crystal, symmetry, case, functional, remark, result, experiment
Ni4O7, P3m1, -, r2SCAN meta-GGA, -, magnetization M 0.00 Bohr magnetons per atom, -
Pt8KSi8, P422, -, r2SCAN meta-GGA, -, elastic shear modulus 54 GPa; elastic modulus 142 GPa, -
Na3Ga3WO14As2, P321, -, HSE06 hybrid DFT, -, theoretical minimum direct band gap 4.87 eV, -
Pb3O2(OH)2·H2O, P4_2/nmc, -, r2SCAN meta-GGA, -, energy separation between the CBM and the opposite-spin conduction band edge 0.00 eV; interband spacing to the next-higher band at the electron band edge 0.00 eV; minimum VB1–VB2 splitting over states near the VBM 0.00 eV; lowest hole effective mass in any crystal direction 3.73 m_e; splitting between the spin-up and spin-down valence band maxima 0.00 eV; splitting between the top two valence bands at the VBM 0.02 eV, -
HgZn3S4, I-42m, -, HSE06 hybrid DFT, -, theoretical minimum direct band gap 2.38 eV; theoretical band gap including spin-orbit coupling 2.36 eV, -
AcBaSiO3N, Pnma, -, HSE06 hybrid DFT, -, theoretical E_gap 4.19 eV, -
Ru2Ca2SrO7, Cmc2_1, -, r2SCAN+rVV10, the magnetic order is undecided, magnetization M 0.33 Bohr magnetons per atom, -
Hf4Ge3, I-43d, (411) slab, r2SCAN meta-GGA, -, surface energy γ 1.89 J m-2, -
FeCo2, Fmmm, -, r2SCAN meta-GGA, -, elastic shear modulus 111 GPa; elastic modulus 281 GPa, -
Au2PdO4, Fddd, -, HSEsol, -, formation energy per atom -0.04 eV atom⁻¹, -
Co2TcO7H3, P-3, -, r2SCAN+U+rVV10, the magnetic order is undecided, max. atomic moment 2.64 μB; μ0M 0.22 T; min(E_non-FM) − EFM 0.0 meV per magnetic atom, -
Hf3AuN2, Cmcm, -, r2SCAN meta-GGA, -, average volume per atom 14.2 Å³/atom, -
V5B2HSe, I4/mcm, -, r2SCAN meta-GGA, -, elastic shear modulus 156 GPa; elastic modulus 382 GPa, -
Y4RbGe5, Cmcm, -, DFT (PBEsol), -, formation energy per atom -0.78 eV atom⁻¹, -
ZrSnS3, Pnma, -, r2SCAN+rVV10, -, formation energy per atom -1.30 eV atom⁻¹, -
Ir3Bi2Te9, Cmcm, -, r2SCAN meta-GGA, -, formation energy per atom -0.20 eV atom⁻¹, -
Zr10Hf5YO29Cl, P1, -, r2SCAN meta-GGA, -, magnetization M 0.00 Bohr magnetons per atom, -
Rh4CaSr, P-3m1, -, r2SCAN meta-GGA, -, E_surf for the lowest-energy termination of the most easily formed face 0.80 J m-2; electron work function for the energetically most favorable surface orientation and termination 1.88 eV, -
YLiGe, F-43m, -, r2SCAN meta-GGA, -, elastic shear modulus 26 GPa; elastic modulus 66 GPa, -
Ga2Ru5Hf2, P3m1, (11-20) slab, r2SCAN meta-GGA, "on (11−20), next to Ga, Hf and Ru", r2SCAN dissociative adsorption energy of N2 (adjacent fragments) -1.54 eV, -
AlInCl4, P2_1/c, -, r2SCAN meta-GGA, -, average volume per atom 29.9 Å³/atom, "AlInCl4 (Pnma): volume = 29.78 Å³/atom (298 K, diffraction)"
Sn7Pt4Mg, P-43m, -, r2SCAN meta-GGA, -, magnetization M 0.00 Bohr magnetons per atom, -
MnLiO4, Cmcm, -, r2SCAN meta-GGA, -, density 2.93 g/cc; energy relative to competing phases 146 meV/atom; cohesive energy 4.20 eV atom⁻¹, -
V4Li3NaO12, C2, -, HSE06 hybrid DFT, -, theoretical minimum direct band gap 4.72 eV, -